Formula & Space group & System & experiment & Functional & Remark & Electron affinity [eV] \\
\hline
BaHfO2 & R3m & (11-20) surface, 5.6 Å film & - & GGA-PBE & - & 2.1 \\
alpha-SnO & P4/nmm & sheet, 1 layer & SnO (P4/nmm): electron affinity = 3.8 eV (printed film about 4 nm thick, UPS) & DFT-LDA & - & 2.5 \\
ZrP₂ (010) & Pnma, no. 62 & t_film = 5.2 Å & - & RPBE & - & 3.9 \\
AlLiF₄ & - & (110)-oriented film, thickness ≈ 9 Å & - & GGA-PBE & - & 3.0 \\
stishovite (SiO2) & P42/mnm & (110) surface, 14.7 Å film & SiO2 (phase not stated): electron affinity = 0.9 eV & PBE+D3(BJ) & - & 3.9 \\
BiSb₃Te₆ & - & 2D form & - & GGA-PBEsol & - & 4.3 \\
MoWTe₄ & Pmma, no. 51 & 2D form, thickness of 2 layers & - & rVV10 & - & 3.9 \\
orthorhombic ZnSiN2 & Pna21 & (100) surface, 13.1 Å film & - & GGA-PBEsol & - & 3.5 \\
ZnCd₂S₂Se (010) & Imm2, no. 44 & t_film = 12.1 Å & - & HSE06@PBE & - & 4.0 \\
Ge₃Si (101̄0) & P6₃mc, no. 186 & H-terminated 13.9 Å slab & - & PW91 & - & 3.8 \\
SnSi₃C₄ (112̄0) & P3m1, no. 156 & t_film = 8.0 Å & - & GGA-PBEsol & - & 4.7 \\
α-GeSe & Pnma & sheet, 2 layers & GeSe (Pnma): electron affinity = 4.27 eV (ionisation energy less the band gap) & HSE & - & 3.3 \\
ScGaO₃ (100) & C2/m, no. 12 & t_film = 12.7 Å & - & GGA-PBE & - & 3.0 \\
GaSe & - & As_Se defect in a sheet, 1/18 substitution & - & r²SCAN & - & 5.4 \\
layered hexagonal AlN (112̄0) & - & t_film = 6.6 Å & AlN (wurtzite, P63mc): electron affinity = 1.9 eV (298 K) & GGA-PBE & - & 2.8 \\
GeSb₂Te₄ & - & 2D form & - & GGA-PBEsol & doubtful & 4.9 \\